First-principles data

| crystal | symmetry | system | observed | method | remark | result |
|---|---|---|---|---|---|---|
| YCuSn | P6_3mc, #186 | - | - | SCAN+rVV10 | - | volume 20.9 Å3/atom |
| CuInSiTe4 | I-4, #82 | - | - | DFT (LDA) | - | ΔH_f -0.13 eV atom⁻¹ |
| Fr5CuO2S | P4/mmm, #123 | - | - | optPBE-vdW | - | volume 38.9 Å3/atom |
| delta-Sb2Te | - | +3% (0001) biaxial strain, out-of-plane dimension fixed | Sb2Te (P-3m1): highest zone-centre phonon 162 cm⁻¹ (film, Raman at room temperature) | rVV10 | without LO-TO splitting | highest phonon wavenumber at q = 0 (without LO–TO splitting) 153 cm^-1 |
| KNa2InCl6 | R-3, #148 | - | - | DFT-PBEsol | doubtful | harmonic average of the effective mass of holes over crystal directions 4.627 mₑ |
| TaInSe2 | P-6m2, #187 | - | - | LAK | - | volume 25.6 Å3/atom |
| Zr2PSeS | P2/m, #10 | - | - | HSE06+D3(BJ) | - | incompressibility 64 GPa |
| VSe4 | P4/mcc, #124 | - | - | DFT-HSE06 | - | ΔH_f -0.39 eV atom⁻¹ |